Simulation summary

With DFT-PBE, we obtain for RuPtPd2Si4 (space group Pm) a heat of formation of -0.6 eV per atom.
Calculations on 1T-VTe₂ with DFT (LDA) yield a net magnetic moment μ of 0.2 μ_B/atom.
Calculations on FeMnSb (space group P6̄2m) with PET-OMat-S (machine-learned potential) (remark: without LO-TO splitting) yield a highest phonon wavenumber at q = 0 (without LO–TO splitting) of 264 cm^-1.
Calculations on Zn2SSe (space group P-4m2) with DFT-PBE yield a harmonic mean of the directional hole effective masses of 0.298 mₑ.
Calculations on OsNbNa₂O₆ (space group R3̄) with DFT-PBEsol yield a crystallographic density Dx of 6.094 g/cc, a mean nearest-neighbor separation of 2.047 Å, an a-axis lattice constant of 5.467 Å, a unit-cell edge length c of 13.43 Å and an average Na-site bond length (3 nearest neighbors) of 2.515 Å.
Calculations on LiNiIrO4 (space group P1) with PBE+U yield a net magnetic moment μ of 0.0 μ_B/atom.
Calculations on SnGe₃O₈ (space group Cmmm) (uniaxial strain ∥ [001]: -4.5%, transverse dimensions constant) with PBE0@PBE yield a calculated direct gap Eg,dir of 4.114 eV.
Experiment gives ScLaO3 (Pnma) a band gap of 6.0 eV (onset of optical conductivity). Calculations on cubic ScLaO₃ with DFT-HSE06 yield a calculated direct gap Eg,dir of 4.205 eV.